{"compound": "ordered AgSn0.5Ge0.5Br3", "space_group": "R3", "system": "ε_[0001] = -3%, uniaxial", "method": "HSE06 hybrid DFT", "remark": "doubtful: two programs disagree under PBEsol", "largest Br–ligand distance in the first coordination shell [Å]": 3.428}
{"compound": "2H-ScCuO2", "space_group": "P63/mmc", "system": "-3% uniaxial strain along [1-100], other dimensions held", "method": "r2SCAN+D3(BJ)-ATM", "static dielectric constant ε0": 12}
{"compound": "KLa2F7", "space_group": "Cmmm", "method": "ωB97X", "calculated E_gap [eV]": 12.6}
{"compound": "ordered Mg0.8Hg0.2Se0.4Te0.6", "space_group": "Imm2", "method": "r2SCAN+rVV10", "volume [Å^3/atom]": 31}
{"compound": "Na4Be4AsP3", "space_group": "I4mm", "method": "r2SCAN+D4", "static dielectric constant ε0": 12}
{"compound": "PdSe2Cl6", "space_group": "P-1", "system": "4 GPa", "method": "r2SCAN+D3(BJ)", "calculated direct band gap [eV]": 1.671}
{"compound": "Tl6WO12", "space_group": "R-3", "method": "r2SCAN+rVV10", "ΔEf [eV/atom]": -1.2}
{"compound": "ordered Hg0.8Mg0.2Se0.4Te0.6", "space_group": "Imm2", "method": "DFT (PBEsol)", "lowest Γ-point phonon frequency excluding acoustic modes (imaginary reported as negative) [1/cm]": 15.21}
{"compound": "Al2N", "space_group": "R-3m", "method": "LDA (VWN)", "calculated E_gap [eV]": 0.0}
{"compound": "BaMg2PAs", "space_group": "P3m1", "method": "r2SCAN meta-GGA", "volume [Å^3/atom]": 26}
{"compound": "ordered Mg0.4Cd0.2Zn0.4S", "space_group": "I-4m2", "system": "(001) in-plane biaxial strain of -1.5%", "method": "DFT (PBEsol)", "E(ε) − E(0) [meV per atom]": 2.044, "⟨σ∥⟩ (tension positive) [GPa]": -1.028}
{"compound": "Mn5Os", "space_group": "Cmmm", "method": "vdW-DF", "remark": "doubtful: it includes the strain energy of another functional's geometry", "ΔEf [eV/atom]": 0.1}
{"compound": "YScO2", "space_group": "R-3m", "system": "12 GPa", "method": "DFT (PBEsol)", "lattice parameter a [Å]": 3.409, "c [Å]": 17.91, "mass per unit volume [g cm⁻³]": 4.585, "mean distance to the closest neighbouring atom [Å]": 2.024, "⟨dNN⟩ (Y site, 6-fold coordination) [Å]": 2.219}
{"compound": "zinc-blende CdS", "space_group": "F-43m", "experimental value": "volume 24.81 Å³/atom (diffraction)", "method": "r2SCAN meta-GGA", "volume [Å^3/atom]": 25}
{"compound": "Nb4N4SO3", "space_group": "P1", "method": "evGW@r2SCAN", "calculated E_gap [eV]": 2.0}
{"compound": "Ba4Ca3ScSb4", "space_group": "I-42m", "method": "DFT (PBEsol)", "bulk elastic modulus [GPa]": 31}